Simulation summary

Q: What does RPBE give for GeTi$_{3}$O$_{8}$ (P3, trigonal)?
A: The volume is 22.5 Å³ per atom.

Q: What does GGA-PBEsol give for TaNbMo$_{2}$Al$_{12}$ (Pmmm, orthorhombic) (-2.4% uniaxial strain along [100])?
A: The volume is 15.1 Å³ per atom.

Q: What does GGA-PBE give for SiGe (P6$_{3}$/mmc, hexagonal)?
A: The volume is 18.3 Å³ per atom.

Q: What does PET-OMat-S (machine-learned potential) give for D023 ZrAl3 (I4/mmm) (at 4 GPa)?
A: The volume is 16.8 Å³ per atom.
Experiment gives ZrAl3 (I4/mmm) at ambient pressure a volume of 17.26 Å³/atom (diffraction).

Q: What does GGA-PBEsol give for NbW$_{4}$MoC$_{6}$ (P$\bar{6}$m2, hexagonal) (-1% biaxial strain in the (0001) plane)?
A: The volume is 10.3 Å³ per atom.

Task: estimate the Stillinger-Weber (force field) result for 10H-ZnS (-3% biaxial strain in the (10-10) plane).
Answer: volume 19.3 Å³ per atom
As measured, unstrained ZnS (10-layer polytype, P63mc) has a volume of 19.76 Å³/atom (diffraction).

Task: estimate the GGA-PBE result for Ta$_{2}$VRu$_{3}$B$_{3}$ (Pmma, orthorhombic).
Answer: volume 11.8 Å³ per atom

Task: estimate the rev-vdW-DF2 result for rutile-type WO$_{2}$.
Answer: volume 11.0 Å³ per atom
When WO2 (P21/c) is measured, the volume is 11.09 Å³/atom (diffraction).

Q: What does r2SCAN meta-GGA give for CsCl-type RuAl?
A: The volume is 13.3 Å³ per atom.
In experiments on RuAl (Pm-3m), the volume is 13.39 Å³/atom (diffraction).

Task: estimate the PET-OMAD-S (machine-learned potential) result for ZrN (P6$_{3}$/mmc, hexagonal) (started as wurtzite).
Answer: volume 13.8 Å³ per atom
Experimentally, ZrN (Fm-3m) has a volume of 11.99 Å³/atom (diffraction).

Task: estimate the MACE-MPA-0 (machine-learned potential) result for TiS (R$\bar{3}$m, rhombohedral) (remark: doubtful: it relaxed to a cell whose proportions differ from the given one's by over 8%).
Answer: volume 14.8 Å³ per atom
When it is measured, the volume is 14.86 Å³/atom (diffraction).

Task: estimate the DFT-LDA result for BeSiN$_{2}$ (P$\bar{6}$m2, hexagonal).
Answer: volume 9.2 Å³ per atom
In the lab, BeSiN2 (Pna21) shows a volume of 8.36 Å³/atom (diffraction).